* tetragonal MgCa2NSb in P4/mmm: MS1 mean atomic volume 21.1 Å3/atom
* cubic LiCs2Sb in F-43m: optB88-vdW mean atomic volume 38.3 Å3/atom
* hexagonal Sc3Y in P6_3/mmc: AM05 mean atomic volume 25.6 Å3/atom
* tetragonal Al2Cu2NiIrMo2 in P-4m2: DFT-PBEsol mean atomic volume 13.3 Å3/atom
* tetragonal Zn2Pt4HfMg in P4/mmm: GAM mean atomic volume 16.2 Å3/atom
* rhombohedral Sn2BaN2 in R-3m: DFT (LDA) mean atomic volume 19.0 Å3/atom
* ScGa2AlN4 in P-4m2, -3% biaxial strain in the (110) plane: DFT-r2SCAN mean atomic volume 11.6 Å3/atom
* Mg3HgO4 in C2/m: DFT-PBEsol mean atomic volume 10.7 Å3/atom
* trigonal ZnAuLaP2 in P3m1: r²SCAN+D3(BJ)-ATM mean atomic volume 20.6 Å3/atom
* orthorhombic Sn4Ag in Ccce: r²SCAN+D3(BJ)+SOC mean atomic volume 25.2 Å3/atom
* tetragonal ZnNi2IrB in P4/mmm: OFR2 mean atomic volume 11.6 Å3/atom
* Fe2B in C2/m: DFT-PBEsol mean atomic volume 8.8 Å3/atom [experiment: Fe2B (I4/mcm): volume = 9.24 Å³/atom (diffraction)]